crystal, symmetry, method, incompressibility [GPa], measured
Cu₂Ga₂TeSe₃, "C2, monoclinic", r2SCAN, 65, -
Ba6BiTe2I3, C2/m, r2SCAN+rVV10, 28, -
copper manganese tin telluride Cu₂MnSnTe₄, "I4̄2m, tetragonal", r2SCAN+rVV10, 51, -
barium strontium tin selenide BaSr₂SnSe₄, "Imma, orthorhombic", r2SCAN+rVV10, 47, -
Ba3Pb(SO4)4, Pm, r2SCAN, 59, -
La2PdAg2, Amm2, r2SCAN, 63, -
SrNi2GeP, I4mm, r2SCAN, 66, -
beta-BiFeO3, Pnma, r2SCAN+U, 181, "BiFeO3 (R3c): bulk modulus = 100 GPa (powder, synchrotron XRD in a diamond anvil cell at room temperature)"
C₃₆H₃₀N₄, "P1̄, triclinic", r2SCAN+rVV10, 10, -
Pd-Cu-Ag compound Pd₅Cu₄Ag, "P4/mmm, tetragonal", r2SCAN, 163, -
zirconium ruthenium aluminum boride Zr₂Ru₅AlB₂, "P4/mbm, tetragonal", r2SCAN, 241, -
Y6S5, C2/m, r2SCAN, 89, -
Co-Ir compound CoIr₃, "Pmmm, orthorhombic", r2SCAN, 320, -
Y2IrGa3, Cm, r2SCAN, 97, -
Ti-Ag compound TiAg₃, "P4/nmm, tetragonal", r2SCAN, 108, -
Sc-Zn-Al compound Sc₅Zn₄Al, "P4/mmm, tetragonal", r2SCAN, 82, -
BaPr2ZnS5, I4/mcm, r2SCAN, 66, -
La3Ga5O12, Ia-3d, r2SCAN, 161, -
hafnium nickel phosphide Hf₂NiP₂, "P6₃/mmc, hexagonal", r2SCAN, 178, -
Zr₁₀GeSb₆, "P3̄1m, trigonal", r2SCAN, 121, -
Ag2ZnSiS4, Pc, r2SCAN, 67, -
Ga₂GeV₁₂S₂₄, "Imm2, orthorhombic", r2SCAN, 72, -
Y-Rh-Ir-Ga compound Y₂RhIrGa, "Imm2, orthorhombic", r2SCAN, 123, -
half-Heusler TiPdSn, "F4̄3m, cubic", r2SCAN, 132, -
SrPdAu11, C2/m, r2SCAN, 123, -
Sr-Pt-Cu compound Sr₃Pt₇Cu₂, "R3̄m, rhombohedral", r2SCAN, 138, -
Sc12Co6Zn, Im-3, r2SCAN, 73, -
nickel indium phosphide Ni₅InP, "P4/mmm, tetragonal", r2SCAN, 189, -
Cu-Au compound CuAu₆, "P4/mmm, tetragonal", r2SCAN, 137, -
lanthanum nickel aluminum silicide La₂Ni₃AlSi₄, "P4̄m2, tetragonal", r2SCAN, 123, -
Nb-Pt-Cu compound NbPt₆Cu, "P4/mmm, tetragonal", r2SCAN, 255, -
Pr-Zn-Al compound PrZn₂Al₂, "I4/mmm, tetragonal", r2SCAN, 84, -